Simulation summary

formula & symmetry & system & measured & functional & remark & result \\
\hline
InGa4Al3N8 & Cm & neutral Al vacancy (site 2 of 3), 32-atom cell & - & r2SCAN+rVV10 & doubtful & calculated widest gap near the Fermi level 0.670 eV \\
CoIr$_2$Mo$_2$Si$_4$ & No. 44 & - & - & DFT (PBEsol) & - & calculated band gap 0.0 eV \\
AgAu$_2$Mg$_2$ & No. 127 & neutral gold vacancy defect, supercell size: 30 atoms & - & vdW-DF2 & - & density of states within about 0.4 eV of the Fermi level 0.338 states/eV per atom \\
Li2TaNbO6 & Pmm2 & - & - & HSE06 hybrid DFT & - & calculated widest gap near the Fermi level 3.371 eV; calculated gap between filled and empty levels 3.371 eV \\
Cu$_2$ScZn$_{10}$ & No. 2 & neutral zinc vacancy defect (14-fold site), 26-atom cell, μ$_i$ = μ$_i$(pure element) & - & HSE06 hybrid DFT & doubtful: it includes the strain energy of another functional's geometry & formation energy 1.0 eV \\
γ-tungsten(VI) oxide & - & silicon dopant on a tungsten site (site 2 of 2), substituted fraction x = 1/8 & - & HSE06 hybrid DFT & doubtful & substitution energy 3.8 eV \\
titanium monoselenide (110) & No. 62 & 4.5 Å thick & - & r2SCAN meta-GGA & - & surface energy 1.1 J/m2 \\
Ba2Cu2O3 & - & (100) film, about 13 Å thick (on the ordered crystal's own axes), with Pb for the outermost Ba & - & HSE06 hybrid DFT & - & ionization energy 5.1 eV \\
ClCsO$_2$Rb (010) & No. 8 & 7.3 Å thick & - & MACE-MPA-0 (machine-learned potential) & doubtful: the cells may differ in a second way, such as a distortion that only some of them made, so their differences needn't come from the stated change & surface energy 0.2 J/m2 \\
Heusler Co$_2$GaMn & - & - & ordered moment = 3 μB (L21, for Mn) & DFT-LDA & - & density of states within about 0.4 eV of the Fermi level 0.789 states/eV per atom; spin polarisation near the Fermi level 58.65 %; largest spin moment on one atom 2.592 μB \\
vacancy-ordered double perovskite cesium tellurium iodide & - & sulfur dopant on an iodine site, substituted fraction x = 1/24 & - & DFT (PBEsol) & doubtful: the moment doesn't fit the electron count, so bands are partly filled on this k-mesh & net spin moment of the cell 0.611 μB; largest spin moment on one atom 0.151 μB \\
BiMgZn & - & neutral magnesium-on-bismuth antisite defect in a sheet, 24-atom cell, μ$_i$ = μ$_i$(pure element) & - & r2SCAN meta-GGA & - & formation energy 1.1 eV \\
Hf$_3$MoRu$_2$ & - & (110) film, t ≈ 11 Å, outermost Ru atoms replaced with Ir & - & HSE06 hybrid DFT & - & calculated band gap 0.0 eV \\
MgAu8Al2 & P-1 & Ga substituting for Al, 1 in 6 & - & r2SCAN meta-GGA & - & density of states within about 0.4 eV of the Fermi level 0.237 states/eV per atom \\
BaPdSi$_2$Sn & No. 107 & - & - & r2SCAN meta-GGA & - & density of states within about 0.4 eV of the Fermi level 0.331 states/eV per atom \\
Al$_4$Co$_4$NbTaTi$_2$ & No. 8 & - & - & AM05 & - & density of states within about 0.4 eV of the Fermi level 0.689 states/eV per atom \\
Ga$_2$LiRh & No. 225 & neutral lithium-on-rhodium antisite defect, supercell size: 64 atoms & - & r2SCAN meta-GGA & - & mean outward shift of the defect site's first shell of neighbours 0.024 Å; largest shift of a host atom 0.037 Å \\
beta-tellurium trioxide & - & iridium dopant on a tellurium site, substituted fraction x = 1/8 & undoped TeO3 (R-3c): band gap = 3.1 eV (reanalysis of a published diffuse reflectance spectrum) & GW (G₀W₀@r2SCAN) & - & calculated widest gap near the Fermi level 1.628 eV; calculated gap between filled and empty levels 1.628 eV \\
ZnCN2 & I-42d & (110) surface, 15.5 Å film & - & HSE06 hybrid DFT & - & surface energy 0.3 J/m2 \\
SrTiNiAs2 & I-4m2 & - & - & r2SCAN meta-GGA & - & bulk modulus 71 GPa \\
GaIr$_2$Y$_5$ & No. 69 & tin dopant on a gallium site, substituted fraction x = 1/4 & - & r2SCAN+SOC & - & density of states within about 0.4 eV of the Fermi level 0.852 states/eV per atom \\
HgSTe$_4$Zn$_4$ & No. 8 & - & - & PBE0 & - & calculated widest gap near the Fermi level 2.201 eV; calculated gap between filled and empty levels 2.201 eV \\
AsN$_2$S$_2$Y$_6$ (110) & No. 12 & 5.3 Å thick & - & DFT-LDA & - & calculated band gap 0.0 eV \\
AlAs$_2$GaNi$_{10}$ & No. 139 & - & - & MACE-MPA-0 (machine-learned potential) & - & transverse speed of sound in a polycrystal 2.824 km/s; elastic Debye temperature 408.4 K \\
As$_2$CdSn$_2$ (11$\bar{2}$0) & No. 166 & 8.1 Å thick & - & optB88-vdW & - & work function 4.6 eV \\
Sc7TiMo2Al6 & C2 & - & - & PET-OMAD-S (machine-learned potential) & - & transverse speed of sound in a polycrystal 3.240 km/s; elastic Debye temperature 409.1 K \\
PdSc$_3$Sn$_2$ & No. 123 & - & - & DFT (PBEsol) & - & elastic constant C33 125.2 GPa; elastic constant C44 36.01 GPa; Poisson's ratio (Hill average) 0.350; longitudinal speed of sound in a polycrystal 4.387 km/s; transverse speed of sound in a polycrystal 2.110 km/s; elastic Debye temperature 258.1 K \\
Nb4Sn3 & I4/mmm & (101) surface, 3.5 Å film & - & HSE06 hybrid DFT & - & density of states within about 0.2 eV of the Fermi level 0.737 states/eV per atom \\
TaMnGe & P-62m & W substituting for Ta, 1 in 9 & - & HSE06 hybrid DFT & - & density of states within about 0.4 eV of the Fermi level 0.375 states/eV per atom; spin polarisation near the Fermi level 28.55 %; net spin moment of the cell 29.14 μB; largest spin moment on one atom 3.616 μB \\
Ag$_3$Br$_6$ClI$_2$ & No. 12 & - & - & PET-OMAD-S (machine-learned potential) & - & bulk modulus 20 GPa \\
Ag$_6$AlMg$_5$ & No. 12 & tin dopant on a magnesium site (site 3 of 3), substituted fraction x = 1/10 & - & TM & - & density of states within about 0.4 eV of the Fermi level 0.259 states/eV per atom \\
MoN$_6$TaW$_4$ & No. 156 & neutral tungsten vacancy defect (site 4 of 4), supercell size: 48 atoms & - & r2SCAN meta-GGA & - & mean outward shift of the defect site's first shell of neighbours 0.007 Å; largest shift of a host atom 0.197 Å \\